DFT results

* BeCN2 in Cm, #8: r2SCAN+rVV10 theoretical density 2.26 g/cc, E_compound − E_competing phases 116 meV atom⁻¹, cohesive energy Ec 5.83 eV atom⁻¹
* indium tantalate in C2/c, #15: HSE06 theoretical bandgap energy 4.60 eV
* IrKF5 in C2/c, #15: r2SCAN volume 15.3 Å³ per atom
* SnMgLi2S4 in Pmn2_1, #31: r2SCAN+rVV10 volume 21.9 Å³ per atom
* As4Se2S3 in P2_1/m, #11: r2SCAN+rVV10 formation energy per atom -0.14 eV atom⁻¹
* Rb2MnF4 in I4/mmm: r2SCAN+U formation energy per atom -3.01 eV atom⁻¹
* Hg2Eu in P6/mmm, #191: r2SCAN formation energy per atom -0.56 eV atom⁻¹
* NiSO3·5H2O in P1, #1: r2SCAN+rVV10 (remark: the magnetic order is undecided) largest atom-resolved magnetic moment 1.70 μ_B, saturation magnetization 0.14 T, energy gain of the FM state over the most stable alternative spin configuration 0.0 meV per magnetic atom
* SrMgTiO4 in Cm: the learned potential PET-MAD, at its own relaxed structure and not DFT's V0 (MLIP-relaxed structure) 11.85 Å³ per atom, formation energy ΔEf with structures relaxed and evaluated by a machine-learned interatomic potential -3.231 eV atom⁻¹, ML-potential decomposition energy (negative if stable, all structures relaxed with the same potential) 105 meV atom⁻¹
* BaSnS2O8 in P-3, #147, no spin: PBE volume 17.0 Å³ per atom
* BiPbRh3Ba in P-6m2, #187: r2SCAN formation energy per atom -0.33 eV atom⁻¹
* Bi2SeS2 in R-3m, #166: HSE06 theoretical minimum direct energy gap 1.35 eV
* NbBO4 in I4_1/a, #88: r2SCAN B0 297 GPa
* NaVF4 in I41md: r2SCAN+rVV10 largest atom-resolved magnetic moment 1.49 μ_B, saturation magnetization 0.00 T, energy gain of the FM state over the most stable alternative spin configuration -49 meV per magnetic atom
* MoVKO6 in P-1, #2: r2SCAN+rVV10 formation energy per atom -2.31 eV atom⁻¹
* FeLiF3 in P1, #1: r2SCAN theoretical minimum direct energy gap 0.65 eV
* PdAgKF6 in P312, #149: r2SCAN+rVV10 volume 16.6 Å³ per atom
* Zn2AgBS4 in I-42m, #121: r2SCANh volume 17.9 Å³ per atom
* MgPtO2(OH)2 in Pm: HSE06+D3 theoretical minimum direct energy gap 4.01 eV, theoretical density 7.19 g/cc, E_compound − E_competing phases -16 meV atom⁻¹
* MoCrF6 in R-3, #148: r2SCAN r²SCAN-calculated μ_0M_s 0.00 T
* Cu3Mg2Gd in P4/nmm, #129: r2SCAN volume 17.4 Å³ per atom
* Ni7O8 in Pmmm: r2SCAN+U formation energy per atom -1.13 eV atom⁻¹
* rubidium calcium chloride in R-3c, #167: r2SCAN r2SCAN-calculated ε_inf 2.56
* Ca2CrOsO6 in P21/c: r2SCAN+U formation energy per atom -2.48 eV atom⁻¹
* Ta3SnS6 in P6_3/mcm, #193: r2SCAN formation energy per atom -1.14 eV atom⁻¹
* Zn2CaSi2 in I4/mmm, #139: r2SCAN G 40 GPa, Young's modulus E 103 GPa
* SrLiSeF in P4/nmm, #129: HSE06 theoretical bandgap energy 4.10 eV
* CsNa2Pb2Cl7 in P4/mmm: G0W0@r2SCAN theoretical minimum direct gap minus fundamental gap from G0W0, excluding exciton binding 0.00 eV
* Cu3Mo2O9 in Pnma: r2SCAN volume 13.6 Å³ per atom [lab value: volume 13.74 Å³/atom (diffraction)]
* CsAgTe in P63/mmc: r2SCAN+rVV10 magnetic moment per atom 0.00 μB per atom
* MnB2O4 in C222, #21: the learned potential PET-OMATPES, at its own relaxed structure and not DFT's V0 (MLIP-relaxed structure) 8.12 Å³ per atom, formation energy ΔEf with structures relaxed and evaluated by a machine-learned interatomic potential -2.228 eV atom⁻¹, ML-potential decomposition energy (negative if stable, all structures relaxed with the same potential) 208 meV atom⁻¹
* SiPN3 in C2/m, #12: r2SCAN magnetic moment per atom 0.00 μB per atom